{"compound": "Hf2Ta3C5", "space_group": "C2/m", "method": "PBE", "smallest first-neighbour distance of hafnium [Å]": 2.276, "largest Hf–ligand distance in the first coordination shell [Å]": 2.304}
{"compound": "dimanganese phosphide", "space_group": "P-62m, no. 189", "method": "PBE", "V/N [Å³/atom]": 12, "expt.": "volume 12.26 Å³/atom (diffraction)"}
{"compound": "ReO3-type tungsten trioxide", "system": "+1.5% biaxial strain in the (110) plane, other dimensions held", "method": "GW (G₀W₀@PBE)", "calculated minimum direct band gap [eV]": 1.950, "expt.": "unstrained WO3 (P21/c): smallest direct gap 3.5 eV (direct optical gap, photoelectrochemical)"}
{"compound": "lithium metatitanate", "space_group": "Immm, no. 71", "method": "GW (G₀W₀@PBEsol)", "calculated minimum direct band gap [eV]": 4.300}